Calculated properties

According to rigid-ion Morse (force field), cubic SrTiO3 (4.5 GPa) has a longitudinal sound velocity v_l (polycrystalline) of 7.979 km/s, a transverse sound velocity v_t of the polycrystalline aggregate of 4.494 km/s and a θ_D from the mean sound velocity of 654.3 K. Experimentally, SrTiO3 (Pm-3m) has a Debye temperature of 515 K (from heat capacity below 9 K, on a single crystal). Experimentally, SrTiO3 (perovskite structure, Pm-3m) at ambient pressure has a longitudinal speed of sound of 8.03 km/s (polycrystal). Experimentally, SrTiO3 (perovskite, Pm-3m) has a transverse speed of sound of 4.77 km/s (isotropic aggregate value).

At the rSCAN level, ordered W0.5Mo0.5Se1.5Te0.5 [P3m1, no. 156] (remark: doubtful: it includes the strain energy of another functional's geometry) shows an E_form of -0.53 eV/atom.

At the PBEsol level, Co2 Fe1 Mn1 Ni4 [Pmm2, no. 25] (+2.25% (001) biaxial strain, out-of-plane dimension fixed) shows a DOS within ~0.2 eV of E_F of 1.009 states/eV per atom, a spin polarization near E_F of -21.10 %, a maximum atom-resolved spin moment of 2.961 μB and a mean in-plane normal stress in the tension-positive convention of 8.415 GPa.

According to PBE, Al1 Li1 O6 Zr2 [Pmm2, no. 25] has an electron band mass of 0.55 m_0.

According to PBE, cubic TaN (remark: doubtful) has a Fermi velocity averaged over the Fermi surface of 9.413 10⁵ m/s, a stiffness matrix element C11 of 708.1 GPa, a Poisson's ratio (Voigt–Reuss–Hill average) of 0.345 and a longitudinal sound velocity v_l (polycrystalline) of 5.685 km/s.

According to HSE06, Zr3SiGe2O12 [P2] has a calculated electronic band gap of 6.17 eV.

At the r²SCAN level, half-Heusler TiPtSn [F-43m] (-3% biaxial strain in the (001) plane) shows a volume of 19.2 Å^3/atom. In the lab, unstrained TiPtSn (F-43m) shows a volume of 19.48 Å³/atom (diffraction).

According to SevenNet-0 (machine-learned potential), Cu2NiSn [Amm2] (-2.4% uniaxial strain along [010]) has an elastic strain energy of 2.052 meV per atom and an axial stress under uniaxial loading (tensile positive) of -2.043 GPa.

At the PBEsol level, Mg1 O10 P2 Ti2 [P2_1/c, no. 14] (remark: doubtful) shows an electron band mass of 3.25 m_0.

According to PBE, Al2 N1 P1 [P3m1, no. 156] (+1.2% isotropic strain within the (0001) plane) has a lowest zone-centre optic mode frequency (negative when imaginary) of 144.3 cm-1.

At the PET-OMat-S (machine-learned potential) level, Ni1 Pd1 Si2 [Pmc2_1, no. 26] shows a volume of 13.5 Å^3/atom.

At the vdW-DF-cx level, Cd1 S2 Sn1 [P4mm, no. 99] shows a calculated electronic band gap of 0.00 eV.

At the PBEsol level, YIn2N3 [P-3m1] shows an electron band mass of 0.11 m_0.

According to PBE, Al3InAs4 [P-43m] (+1% uniaxial strain along [110]) has a volume of 25.0 Å^3/atom.

At the PBE level, Au1 In1 [Cmmm, no. 65] shows a theoretical density of 11.94 g cm⁻³, an average nearest-neighbor distance of 2.868 Å, an a-axis length of 4.730 Å, a b-axis lattice constant of 5.651 Å, a c-axis lattice parameter of 3.245 Å and a minimum nearest-neighbour distance for Au of 2.868 Å.

According to PBE, Bi1 In2 O6 Y1 [P-3m1, no. 164] has a calculated minimum vertical band gap of 2.302 eV.

At the r²SCAN level, ordered Ge0.5Si0.5O2 [Cmmm, no. 65] (+3% shear, axes [001] and [010]) shows a lowest zone-centre optic mode frequency (negative when imaginary) of 194.3 cm-1, a ⟨ε_∞⟩ of 3.611 and a long-wavelength refractive index n_∞ averaged over polarisation directions of 1.900.

According to SevenNet-0 (machine-learned potential), O2 Se1 Sr3 [P-3m1, no. 164] has a volume of 21.6 Å^3/atom.

At the GW (G₀W₀@PBEsol) level, ordered Zr0.5Ti0.5O2 [Cmmm, no. 65] (+1% isotropic strain within the (001) plane) shows a calculated minimum vertical band gap of 3.681 eV. In experiments on unstrained Zr0.5Ti0.5O2 (alloy, Pbcn), the band gap is 3.65 eV (diffuse reflectance at room temperature).

At the GLLB-SC level, ordered W0.5Mo0.5Te2 [P-6m2, no. 187] shows a harmonic mean of the directional hole effective masses of 0.525 m_0.

According to r²SCAN, Y2Pd2Pb [P4/mbm] (+1% uniaxial strain along [001], other dimensions held) has an average nearest-neighbor distance of 2.877 Å, a shortest Pd–neighbor distance in the first coordination shell of 2.748 Å and a longest center-to-vertex distance in the Pd coordination polyhedron of 3.078 Å.

At the PBEsol level, M'-type YTaO4 (-0.75% isotropic strain within the (001) plane) shows an elastic strain energy of 1.387 meV per atom and a mean in-plane normal stress in the tension-positive convention of -2.141 GPa.

According to PBEsol, C1 Hf4 N3 [Cmmm, no. 65] (+2% isotropic strain within the (100) plane) has a volume of 11.9 Å^3/atom.

At the PBEsol level, K1 O2 Sc1 [R-3m, no. 166] (+3% [1-100] uniaxial strain) shows a calculated electronic band gap of 3.50 eV.

According to PBE, Li2MnV3O8 [R3m] (at 2 GPa) has a maximum atom-resolved spin moment of 4.114 μB.

At the LDA level, In2 Mn1 O4 [Fd-3m, no. 227] (remark: doubtful: it includes the strain energy of another functional's geometry) shows an E_form of -1.72 eV/atom.

According to AM05, Al2 C2 Ti1 W3 [P-6m2, no. 187] (remark: doubtful: it includes the strain energy of another functional's geometry) has an energy relative to the ordered P3m1 structure of 18.41 meV per atom.

At the TPSS level, Co1 Hf1 Pd1 Si2 [I-4m2, no. 119] shows a DOS(E_F) of 0.595 states/eV per atom.

According to GFN1-xTB (tight binding), 2H-WSe2 [P6_3/mmc, no. 194] (-3% isotropic strain within the (0001) plane) has a calculated electronic band gap of 1.18 eV. As measured, unstrained WSe2 (layer-type, P63/mmc) has a band gap of 1.2 eV.

At the HSE06 level, Ga1 In2 P2 Sb1 [P3m1, no. 156] (remark: doubtful: the step to a band edge, which was taken from another method's bands, may not hold here) shows a calculated electronic band gap of 0.00 eV.

According to PBEsol, Ca3 Pb1 [Pm-3m, no. 221] (+2% isotropic strain within the (110) plane) has an elastic strain energy of 5.160 meV per atom and a mean in-plane normal stress in the tension-positive convention of 1.356 GPa.

According to PBEsol0, ordered W0.5Mo0.5S1.5Se0.5 [P3m1, no. 156] has a calculated electronic band gap of 1.83 eV.